Computed values

According to GGA-PBEsol, SnZn2O3 [I-4m2, tetragonal] has a DOS near E_F (about ±0.2 eV) of 0.050 states/eV per atom.
According to GGA-PBEsol, a sheet of HfZrSe4 (+1.2% uniaxial strain in its plane, at right angles to a shortest lattice vector) (remark: doubtful) has a conduction-band effective mass of 0.30 m_e.
According to GGA-PBE, Au2SiPSb [Amm2] (remark: doubtful: it includes the strain energy of another functional's geometry) has a formation energy per atom of 0.25 eV/atom.
At the RPBE level, a two-dimensional (2D) nanosheet of NaGaI4 (with the lattice vectors of NaAlI4) shows an ionization energy of 6.09 eV.
At the PET-OMat-S (machine-learned potential) level, CsEuGa4H4 [P2/m, monoclinic] shows a bulk elastic modulus of 31 GPa.
According to r²SCAN, In3Al3N4As2 [P3m1] has a DOS near E_F (about ±0.4 eV) of 0.053 states/eV per atom.
In experiments on Ca2SiO4 (P21/c), the volume is 12.32 Å³/atom (diffraction). At the GGA-PBEsol level, K2NiF4-type Ca2SiO4 shows a mean atomic volume of 10.5 Å³/atom.
According to GGA-PBE, Pb2AlNbO6 [P4/mmm] has a computed electronic band gap of 0.78 eV.
According to revPBE, V2S5 [I4/mmm] has a DOS near E_F (about ±0.2 eV) of 0.655 states/eV per atom.
At the GGA-PBEsol level, InGa3Sb3As [P3m1, trigonal] shows an isotropic shear modulus μ (Hill approximation) of 26.75 GPa, an E_VRH of 68.22 GPa, a C11 of 86.58 GPa, a C12 of 35.29 GPa, a C13 of 24.90 GPa and a C33 of 112.5 GPa.
At the optB86b-vdW level, ordered Sn0.5Si0.5O2 [P21, monoclinic] (with the lattice vectors of GeSiO4) (remark: doubtful) shows a hole effective mass (harmonic mean over directions) of 2.832 m_e.
According to LDA, Ag5Al3 [C2, monoclinic] has a mean atomic volume of 15.6 Å³/atom.
At the GGA-PBE level, ordered Ta0.5Nb0.5P [P-6m2, hexagonal] shows a mean ρ_0 × λ over crystal directions of 48.38 10⁻¹⁶ Ω m², a bulk resistivity × MFP, basal plane of 58.17 10⁻¹⁶ Ω m², a ρ × λ parallel to the c axis of 36.19 10⁻¹⁶ Ω m², a ν_VRH of 0.242, an isotropic aggregate V_P of 6.369 km/s and an isotropic aggregate V_S of 3.715 km/s.
At the GGA-PBEsol level, a sheet of InS (+1.5% uniaxial strain in its plane, at right angles to a shortest lattice vector, other dimensions held) shows a mean distance to the closest neighbouring atom of 2.518 Å, a thickness d from the bottommost to the topmost atom of 5.123 Å, a distance from indium to the closest atom in its first coordination shell of 2.518 Å and a d_max from In to its first coordination shell of 2.771 Å.
At the B3PW91 level, zinc-blende SnC (remark: doubtful: the pseudopotential, basis or grid may have caused an error) shows a computed min. direct gap of 2.810 eV.
At the LDA level, Y3Sc2In3N8 [Cm, monoclinic] shows a conduction-band effective mass of 0.36 m_e.
At the TPSS level, TiNiSi2 [P4/mmm, tetragonal] (uniaxial strain ε = +2% along [001]) shows a DOS near E_F (about ±0.2 eV) of 0.483 states/eV per atom.
In the lab, ScNbO4 (monoclinic wolframite-type, P2/c) shows a band gap of 4.8 eV (powder, UV-vis diffuse reflectance). According to rSCAN, ScNbO4 [P-4m2, tetragonal] has a computed min. direct gap of 2.597 eV.
At the r²SCAN+rVV10 level, ordered Cd0.8Hg0.2S [Imm2, orthorhombic] shows a computed min. direct gap of 1.085 eV.
According to HSE06, TiSnSi2O8 [P3] (P3 order with 88% unlike pairs) (remark: doubtful: it includes the strain energy of another functional's geometry) has a configurational energy relative to the ordered P3 structure containing 25% unlike pairs of -21.83 meV/atom.
According to r²SCAN+rVV10, AgInSi [I4mm, tetragonal] (remark: doubtful: it includes the strain energy of another functional's geometry) has a formation energy per atom of 0.37 eV/atom.
Experiment gives unstrained ZnS (P63mc) an electron mass of 0.28 m_e (experimental value quoted from Madelung's 1992 compilation). According to GGA-PBEsol, wurtzite ZnS (-0.75% biaxial strain parallel to (10-10)) has a conduction-band effective mass of 0.17 m_e.
Experiment gives AgF (Fm-3m) a formation enthalpy of -204.6 kJ/mol, or -1.06 eV/atom (rock salt (B1), 298.15 K). At the RPBE level, rock-salt AgF [Fm-3m] shows a formation energy per atom of -0.95 eV/atom.
According to PET-OMat-S (machine-learned potential), FeCoNi [I4mm, tetragonal] (remark: without LO-TO splitting) has a highest Γ-point phonon frequency of 262 cm⁻¹.